First-principles data

| formula | space group | case | expt. | theory | result |
|---|---|---|---|---|---|
| Mg5Te4S | #82 | temperature: 300 | - | Boltzmann equation in r2SCAN+rVV10 | average lattice thermal conductivity at 300 K from the Boltzmann transport equation with r2SCAN 7.72 W m-1 K-1; smallest principal value of the lattice thermal conductivity tensor at 300 K from the Boltzmann transport equation with r²SCAN 7.05 W m-1 K-1; κL,max/κL,min at 300 K (r2SCAN, BTE) 1.14; mean phonon Γ/ω at 300 K (r2SCAN BTE) 0.89 %; off-diagonal share of the lattice thermal conductivity at 300 K from r2SCAN Boltzmann transport 0.95 % |
| InBiO2(21-30) | #194 | - | - | r2SCAN meta-GGA | electron work function 3.79 eV |
| Nb2RbPS10 | #7 | - | volume 23.65 Å³/atom (293 K, diffraction) | HSEsol | mean atomic volume 24.3 Å^3/atom |
| Cd2BaP2 | #164 | - | - | HSE06 hybrid DFT | ΔEf -0.71 eV per atom |
| Y5AlS4 | I4/m | - | - | r2SCAN meta-GGA | ρ(300 K) for 8 nm × 8 nm wire (r2SCAN, SOC-corrected where applicable) 38.8 uOhm cm; τ_Drude (300 K, r2SCAN, SOC-corrected where applicable) 12.8 fs; r2SCAN Ziman electron-phonon resistivity at 77 K, SOC-corrected where applicable 3.77 uOhm cm; plasma energy ħω_p calculated with r2SCAN, including any SOC shift 3.72 eV; temperature coefficient of the phonon-limited resistivity at 300 K (r2SCAN, with any spin-orbit correction) 0.374 % per K; resistivity anisotropy ρ_max/ρ_min 1.38 |
| In3Se2 | #166 | - | - | phonons alone in PBEsol, at 300 K | electron mean free path at 300 K 7.9 nm |
| GaIrTi6(111) | #200 | - | - | DFT-LDA | electron work function 3.74 eV |
| W2N3 | #8 | - | - | r2SCAN meta-GGA | ΔEf -0.56 eV per atom |
| AlGaAg2S4 | #82 | temperature: 300, mass of: Al, mass: 69.7 | - | Boltzmann equation in r2SCAN, with Al's mass set to 69.7 | directionally averaged κL at 300 K from the r2SCAN phonon BTE with one element's mass altered 1.04 W m-1 K-1; r2SCAN Boltzmann-transport lattice thermal conductivity κl along the best-conducting direction at 300 K after mass substitution on one element 1.11 W m-1 K-1; minimum over directions of the lattice thermal conductivity κl at 300 K from r2SCAN Boltzmann transport with mass substitution on one element 0.92 W m-1 K-1; r2SCAN-BTE phonon thermal conductivity anisotropy factor (highest/lowest direction) at 300 K after changing the atomic mass of one element 1.20; mean phonon thermal conductivity of the isotopically pure crystal at 300 K from the Boltzmann transport equation in r2SCAN, with the mass of one element altered 1.05 W m-1 K-1; average phonon linewidth-to-frequency ratio at 300 K from the r2SCAN Boltzmann transport equation with the mass of one element modified 3.66 % |
| SrZn2As2O8 | #14 | - | - | r2SCAN meta-GGA | phonon mean free path at 50% cumulative lattice thermal conductivity at 300 K (BTE, r2SCAN) 18.8 nm; relative weight of four-phonon processes in the scattering of heat-conducting phonons at 300 K (r2SCAN Boltzmann transport) 25.9 % |
| Zr5Te6 | #164 | - | - | DFT (PBEsol) | bulk elastic modulus 80 GPa |
| Al3Ca2Ge | #8 | - | - | r2SCAN, from the optical spectrum | Drude plasma energy ħω_p 3.57 eV |
| VZn2N3 | #36 | - | - | r2SCAN meta-GGA | high-frequency dielectric constant ε∞ 8.07; frequency of the softest optical mode at the Brillouin-zone center 113 cm⁻¹; ω_max(Γ) with LO–TO splitting 872 cm⁻¹; average frequency ω_avg of the polar lattice vibrations 344 cm⁻¹; lattice contribution to the static permittivity 8.16 |
| ZnZr8N4 | I4/m | - | - | r2SCAN meta-GGA | net spin moment 0.00 Bohr magnetons per atom |
| Zn2SiO4 phase II | - | - | - | Meep, on r2SCAN+rVV10 with the gap of HSE06 | zone efficiency of a planar lens at 532 nm 14.7 % |
| CuGeAsS | #29 | - | - | r2SCAN, of the electrons alone, at long wavelengths | birefringence 0.100; refractive index 3.648 |